Calculated properties

Compound & Symmetry & Case & Theory & Remark & Result & experiment \\
\hline
LuLaO2 & R-3m & - & vdW-DF-C09 & doubtful: it includes the strain energy of another functional's geometry & energy of formation -3.19 eV/atom & - \\
Cu₃Ti & P4/mmm & - & LDA (VWN) & doubtful & net moment 0.09 μB/atom & - \\
Mo₃S₄SeTe & Cm & under 6 GPa & HISS & - & calculated smallest direct gap 1.865 eV & - \\
AgY2 & P4/mmm & - & PET-MAD-S 1.6 (machine-learned potential) & - & volume 27.1 Å³/atom & - \\
ZnTe & P6422 & +4.5% shear strain between [0001] and [1-100] & r2SCANh & - & calculated band gap 1.54 eV & unstrained ZnTe (zincblende, F-43m): band gap = 2.3 eV \\
rock-salt SnSb & Fm-3m & - & PBEsol & - & density 7.081 g/cm³; mean distance to the nearest neighbour 3.044 Å; lattice constant a 6.087 Å; mean distance from the Sn site to its 3 nearest neighbours 3.044 Å & density = 6.94 g/cm³ (B1), a = 6.13 Å (diffraction) \\
NiPt₃Ta₆ & Amm2 & +1.5% (100) biaxial strain, out-of-plane dimension fixed & EAM (force field) & - & lowest optical phonon at the zone centre (negative if imaginary) 43.93 cm⁻¹ & - \\
LiMnBr4 & I-4 & - & AM05 & - & mean electron mass 1.81 m_e & - \\
CdSe₄Zn₃ & P4̄m2 & -0.75% (110) biaxial strain & r2SCAN & - & lowest optical phonon at the zone centre (negative if imaginary) 44.30 cm⁻¹ & - \\
Cd₂HgS₂Te & P3m1 & - & PBEsol & - & lowest optical phonon at the zone centre (negative if imaginary) 21.47 cm⁻¹ & - \\
Hf₂OTi₂ & P3̄m1 & - & TPSS & - & volume 16.2 Å³/atom & - \\
O₅VW & Amm2 & same cell size and shape as RuWO₅ & PBEsol+DMFT & - & calculated band gap 0.00 eV & - \\
CNTaV₃ & Cm & - & PBEsol & doubtful: the cells may differ in a second way, such as a distortion that only some of them made, so their differences needn't come from the stated change & electron-phonon coupling constant λ 0.322; electrons' mean free path at 300 K 6.384 nm & - \\
LiTa₂ & P2₁/m & under 5 GPa & CHGNet 0.3.0 (machine-learned potential) & doubtful: it relaxed to a cell whose proportions differ from the given one's by over 8% & lowest optical phonon at the zone centre (negative if imaginary) 58.98 cm⁻¹ & - \\
Mg2CoSn & P63/mmc & +1% uniaxial strain along [11-20] & PBEsol & - & lowest optical phonon at the zone centre (negative if imaginary) 80.88 cm⁻¹ & - \\
Mo₃Ta₄W₂ & P3̄m1 & - & PET-MAD-S 1.6 (machine-learned potential) & - & elastic constant C44 74.36 GPa; Poisson's ratio (Hill average) 0.316; longitudinal speed of sound in a polycrystal 4.266 km/s; transverse speed of sound in a polycrystal 2.212 km/s; elastic Debye temperature 288.4 K & - \\